DFT results

| compound | space group | system | lab value | method | remark | result |
|---|---|---|---|---|---|---|
| wurtzite gallium(III) arsenide | P6_3mc | - | GaAs (cubic, F-43m): band gap 1.42 eV (direct) | GW (G0W0@PBE) | - | calculated band gap 1.28 eV |
| NiO (nickel monoxide) | R-3m | +3% biaxial strain in the (11-20) plane | unstrained NiO (rocksalt, Fm-3m): hole mass 6 m_e | WC | doubtful | hole mass (harmonic mean over directions) 4.828 m_e |
| PdNi3 | Cmmm | - | - | PW91 | without LO-TO splitting | highest zone-center phonon frequency 271 cm-1 |
| MgTiCo6C2 | P4/mmm | +1% uniaxial strain along [100] | - | DFT (PBEsol) | - | calculated band gap 0.00 eV |
| In6GaP5As2 | I4mm | +2.4% biaxial strain in the (001) plane | - | r2SCAN meta-GGA | - | volume 21.4 Å³/atom |
| Cr2HfZrN4 | Cmmm | - | - | SCAN | - | net magnetic moment 0.73 μB/atom |
| WMo2VTe8 | Pmm2 | - | - | DFT (PBE) | doubtful | density of states within about 0.4 eV of the Fermi level 0.319 states/eV per atom |
| AlI3 (aluminum triiodide) | - | free-standing 2D crystal, +3% biaxial strain in its plane | - | r2SCAN meta-GGA | - | energy relative to the unstrained cell 11.06 meV/atom; mean in-plane stress, positive in tension 1.061 N/m |
| GeSn2N4 | I-42d | - | - | DFT (PBE) | doubtful | hole mass (harmonic mean over directions) 1.609 m_e |
| Co2Cu3 | R-3m | - | - | SevenNet-l3i5 (machine-learned potential) | - | volume 11.5 Å³/atom |
| TiSiC2 | R3m | - | - | B3LYP | - | calculated smallest direct gap 2.620 eV |
| Cd4Hg4S7Se | Pm | +0.5% biaxial strain in the (001) plane | - | SevenNet-0 (machine-learned potential) | - | volume 27.3 Å³/atom |
| Hf4Mo2CN5 | P-3m1 | - | - | PW91 | - | density of states within about 0.4 eV of the Fermi level 0.411 states/eV per atom |
| NaOsCa2O6 | Fm-3m | - | - | r2SCAN meta-GGA | - | net magnetic moment 0.10 μB/atom |
| periclase (magnesia) | - | +1.5% biaxial strain in the (111) plane | unstrained MgO (Fm-3m): band gap 7.8 eV | HSE06@PBE | - | calculated smallest direct gap 6.160 eV |
| Li2FeTe2 | P-4m2 | -0.5% biaxial strain in the (001) plane | - | r2SCAN meta-GGA | not the ground state | net magnetic moment 0.80 μB/atom |
| Fe3Ni2 | C2/m | -1.5% uniaxial strain along [001] | unstrained Fe0.6Ni0.4 (alloy, Fm-3m): saturation moment per atom 1.8 μB (experimental value quoted from Swartzendruber et al.) | DFT (PBE) | - | net magnetic moment 1.80 μB/atom |
| Hg4S2SeTe | P3m1 | - | - | DFT (PBEsol) | without LO-TO splitting | highest zone-center phonon frequency 255 cm-1 |
| BaSrRuTiO6 | P42/mmc | - | - | DFT (PBE) | doubtful | density of states within about 0.4 eV of the Fermi level 0.389 states/eV per atom; largest spin moment on one atom 0.108 μB |
| 3C-silicon carbide | F-43m | +1.2% uniaxial strain along [001] | unstrained SiC (zincblende, F-43m): electron mass 0.31 m_e | GFN1-xTB (tight binding) | - | mean electron effective mass 0.43 m_e |
| Al3NPAs | P3m1 | - | - | PET-MAD-S 1.6 (machine-learned potential) | - | bulk modulus 95 GPa |
| Mg2HgIn2Pb | Pm | -2% biaxial strain in the (010) plane | - | MACE-MPA-0 (machine-learned potential) | - | volume 25.2 Å³/atom |
| GaAlSb2 | P3m1 | - | - | GLLB-SC | - | calculated smallest direct gap 0.483 eV |
| NbSSe | - | sheet | - | GFN1-xTB (tight binding) | without LO-TO splitting | highest zone-center phonon frequency 327 cm-1 |
| PtCoGeSi | Pmn2_1 | - | - | DFT (PBE) | - | density of states at the Fermi level 0.198 states/eV per atom |
| FeAsCl | Pmn21 | at 5 GPa | - | DFT (PBEsol) | - | lowest optical phonon at the zone centre (negative if imaginary) 140.9 cm⁻¹ |
| Y2NiSi3 | P-6m2 | - | - | PET-OMat-S (machine-learned potential) | without LO-TO splitting | highest zone-center phonon frequency 440 cm-1 |
| LaLuO3 (lanthanum lutetium oxide) | P3m1 | - | - | DFT (PBE) | - | hole mass (harmonic mean over directions) 5.069 m_e |
| BaSnO2S | P4/mmm | - | - | r2SCAN meta-GGA | doubtful | density of states within about 0.2 eV of the Fermi level 0.077 states/eV per atom |
| rutile-type ZrO2 | P42/mnm | - | ZrO2 (P21/c): band gap 5.5 eV | PW91 | - | calculated band gap 3.58 eV |
| CaPbTi2O6 | I-42m | - | - | SCAN | - | calculated band gap 2.27 eV |
| La2NiZnSb4 | P-4m2 | at 8 GPa | - | DFT (PBEsol) | - | volume 22.0 Å³/atom |